Computed values

When cubic BaNbO3 is calculated with r2SCAN meta-GGA, the reflectivity difference ΔR between polarisations at λ = 633 nm is 0 points, the mean imaginary relative permittivity ε″ due to interband transitions in the 800–2500 nm range is 0.2, the spectrally averaged (700–1350 nm) volume-normalised absorption of a small nanosphere in water is 52.4 μm² per μm³ and the spectrally averaged (400–700 nm) volume-normalised absorption of a small nanosphere in water is 7.8 μm² per μm³.

When scheelite-type NaNdMo2O8 is calculated with PBE0 (remark: 4f levels left out), the bandgap calculated with the PBE0 hybrid functional is 5.62 eV.

We ran r2SCAN meta-GGA on Ba2LaBiO6 [C2/m] and found that its volume is 17 A^3/atom.

When Ag4CdGe2S7 [Cc] is calculated with r2SCAN+rVV10, harmonic, the lowest wavenumber of the cell-doubling phonons calculated with r2SCAN (negative if imaginary) is 17 1/cm, the r2SCAN maximum zone-center phonon frequency without the nonanalytic correction is 420 1/cm, the r2SCAN-calculated lowest optical vibrational frequency at Γ (minus sign for imaginary modes) is 24 1/cm, the r²SCAN mean phonon frequency is 182 1/cm, the DFT-r2SCAN zero point energy is 33.9 meV/atom and the upper edge divided by lower edge of the lowest-frequency gap in the r2SCAN phonon spectrum (set to 1 without a gap) is 1.11.

We ran r2SCAN meta-GGA on HgPb7 [Fm-3m] and found that its E_f is 0.0 eV per atom.

We ran r2SCAN meta-GGA on a (12-1)-oriented surface of Mg2AuTaO6 [P21/m] and found that its surface energy γ is 0.8 J/m^2.

We ran HSE06 hybrid DFT on K2PdS2 [Immm] and found that its E_f is -1.0 eV per atom.

When Ba3LaAu4 [P4/mmm] is calculated with r2SCAN meta-GGA, the crystal density is 9.13 g/cm^3, the energy above the lowest-energy combination of other phases is 33 meV/atom, the cohesive energy E_c is 3.75 eV per atom and the D(E_F) is 0.81 per eV per atom.

We ran TASK on ThCu2As2 [Pnma] and found that its calculated VBM–CBM gap is 0.0 eV.

When Ti3SiO8 [I-42m] is calculated with r2SCAN meta-GGA (remark: with a line 69% as strong at 363 cm⁻¹), the frequency of the most intense Raman mode in the 120–400 cm⁻¹ range is 383 1/cm.

When TbCuSn2 [P4/nmm] is calculated with r2SCAN, with independent particles, the thin-film extinction coefficient (k) at λ = 193 nm is 2.20, the thin-film refractive index (n) at λ = 193 nm is 1.26 and the thickness for OD 3 at 193 nm is 50 nm.

When Sc2S3 [Fddd] is calculated with r2SCAN+rVV10, the phonon thermal conductivity κ_ph in the direction where it is highest, from the Boltzmann equation with r2SCAN at 300 K is 6.10 W/mK.

When NbVO4 [P21/c] is calculated with r2SCAN+U, the frequency of the softest optical mode at the Brillouin-zone center is 93 1/cm.

We ran r2SCAN meta-GGA on La3BiO6 [Ia-3] and found that its calculated VBM–CBM gap is 2.8 eV.

When Ag2FeGeS4 [Pmn21] is calculated with r2SCAN meta-GGA, the bulk modulus B is 63 GPa.

When a (103)-oriented surface of La3Al2O7 [I4/mmm] is calculated with r2SCAN meta-GGA, the surface energy γ is 1.3 J/m^2.

We ran HSEsol on MgZn3Te4 [I-42m] and found that its calculated minimum direct band gap is 2.38 eV, its calculated SOC-corrected band gap is 2.07 eV, its crystal density is 5.20 g/cm^3 and its energy above the lowest-energy combination of other phases is 12 meV/atom. In the lab, MgZn3Te4 (alloy, F-43m) shows a band gap of 2.4 eV (UV-vis-NIR transmittance).

When YVO3 [Pnma] is calculated with r2SCAN+rVV10 (remark: the magnetic order is undecided), the largest site-resolved magnetic moment is 1.50 μB and the magnetization is 0.42 T. Experiment gives YVO3 (Pnma) an ordered moment of 1.72 μB (low-temperature perovskite phase (below 75 K), single crystal, for V, neutron diffraction magnetic refinement).

When CaBi2Te4 [R-3m] is calculated with HSE06 hybrid DFT, the calculated VBM–CBM gap is 1.2 eV.

We ran an optimally tuned hybrid with spin-orbit coupling on CdZnSeS [R3m] and found that its calculated VBM–CBM gap is 2.0 eV. As measured, Cd0.5Zn0.5S0.5Se0.5 (wurtzite, P63mc) has a band gap of 2.43 eV (film, 300 K, optical transmission).

We ran r2SCANh, of the electrons alone, at long wavelengths on ilmenite-type MgSnO3 and found that its optical birefringence is 0.084 and its refractive index (RI) is 1.852.

When Li6MgIn2 [Pnnm] is calculated with r2SCAN meta-GGA, the rigidity modulus is 16 GPa and the Young's modulus (Y) is 41 GPa.

When Be2GeSiN4 [Pc] is calculated with r2SCAN+rVV10, the pressure derivative of the average refractive index (dn/dP) is -1.10 10⁻³ per GPa, the highest photoelastic stress coefficient is 2.40 per TPa, the maximum acousto-optical figure of merit n⁶p²/(ρv³) for longitudinal sound waves is 0.56 10⁻¹⁵ s³/kg and the maximum Brillouin figure of merit n⁷p²/(ρv) is 2.8 10⁻⁹ m² s/kg.

When a (0001)-oriented surface of YMgAg [P-62m] is calculated with r2SCAN meta-GGA, the surface energy γ is 1.1 J/m^2.